Computed values

crystal & symmetry & system & functional & average volume per atom [Å³ per atom] & experiment \\
\hline
CaFeO2 & #123 & - & TPSS & 12 & volume 12.69 Å³/atom (diffraction) \\
ordered Sn0.75Ge0.25Se & #160 & - & r2SCAN meta-GGA & 27 & - \\
V2MoO6 & #162 & - & MACE-MPA-0 (machine-learned potential) & 11 & - \\
Cd4ZnS5 & I-4m2 & -0.8% biaxial strain in the (001) plane & DFT-LDA & 23 & - \\